First-principles data

compound  space group  case  expt.  functional  remark  calculated E_g^dir [eV]
1T-platinum(IV) sulfide  -  -  -  DFT-PBE  it relaxed far from the starting structure  1.55
CaB₄O₇ (calcium tetraborate)  P2₁/c, no. 14  -  -  SCAN  -  6.35
CsScSe₂O₆  Pnma, no. 62  -  optical gap 5.2 eV (298 K, UV-vis diffuse reflectance)  B3LYP  it relaxed far from the starting structure  6.18
IrSe₂ (iridium(IV) selenide)  Pnma, no. 62  -  -  DFT-r2SCAN  -  0.63
LaCuOSe (lanthanum copper oxyselenide)  P4/nmm, no. 129  r²SCAN-relaxed geometry  band gap 2.8 eV (ZrCuSiAs type)  LC-ωPBE  -  7.34
ZnCr₂O₄ (zinc chromite)  Fd3̄m, no. 227  -  -  SCAN  -  3.03
SnCs₂P₂Se₆  P2₁/c, no. 14  geometry optimized at the r²SCAN+rVV10 level  band gap 2.06 eV (monoclinic)  HSE06 with spin-orbit coupling  -  2.69
Ca₅B₃O₉F  Cm, no. 8  r²SCAN-relaxed geometry  -  DD-RSH-CAM  -  8.36
NdScO3  Pnma  -  NdScO3 (Pnma): band gap 5.52 eV (film, ellipsometry)  revPBE  4f levels left out  4.35
Tl₂TeBr₆  P4/mnc, no. 128  -  optical gap 2.06 eV (optical)  B3LYP  -  3.48
Cs₅P₅Se₁₂  P4̄, no. 81  -  optical gap 2.17 eV (approximate, absorption edge)  DFT (LDA)  -  1.36
CaTiSiO₅ (calcium titanosilicate)  C2/c, no. 15  -  -  SCAN  -  3.60